Simulation summary

TmNaRb₂Cl₆ (Fm3̄m, #225) / r²SCAN+rVV10 / atomic volume 28.6 Å³/atom; vs observed: TmNaRb2Cl6 (P4/nbm): volume = 29.38 Å³/atom (diffraction)
La2MnPdO6 (P21/c) / GGA-PBE / atomic volume 12.9 Å³/atom
lanarkite-type lead oxymolybdate / r²SCAN+rVV10 / atomic volume 16.9 Å³/atom; vs observed: volume = 17.19 Å³/atom (293 K, diffraction)
ATH (R3c, #161) / r²SCAN / atomic volume 6.8 Å³/atom; vs observed: Al(OH)3 (P21/c): volume = 7.39 Å³/atom (diffraction)
RbNaO (R-3m) / vdW-DF3-opt2 / atomic volume 21.0 Å³/atom
orthorhombic perovskite sodium metaantimonate / r²SCAN / atomic volume 11.3 Å³/atom; vs observed: volume = 11.21 Å³/atom (diffraction)
orthorhombic silicon(IV) sulfide (Ibam, #72) / HSE06+D3 / atomic volume 23.2 Å³/atom; vs observed: volume = 24.65 Å³/atom (diffraction)
lanarkite-type Pb₂O₅Se / r²SCAN+rVV10 / atomic volume 16.1 Å³/atom
Co2MnO4 (Fd-3m) / r²SCAN / atomic volume 9.7 Å³/atom
NiNbB₂ (Pnma, #62) / GGA-PBE / atomic volume 9.7 Å³/atom
W₂TaC₃ (P6₃/mmc, #194) / r²SCAN / atomic volume 10.7 Å³/atom
V₂O₉P₂F₂ (I4mm, #107) / r²SCAN+U / atomic volume 14.2 Å³/atom
NiMn₂Ge₂ (Pnma, #62) / r²SCAN / atomic volume 14.4 Å³/atom
dicesium uranyl tetrabromide (P2₁/c, #14) / r²SCAN+rVV10 / atomic volume 32.8 Å³/atom; vs observed: volume = 33.03 Å³/atom (100 K, diffraction)
BaReO3Cl3 (Cc) / r²SCAN+rVV10 / atomic volume 22.4 Å³/atom
Li2ZnF4 (Fd-3m) / r²SCAN / atomic volume 10.1 Å³/atom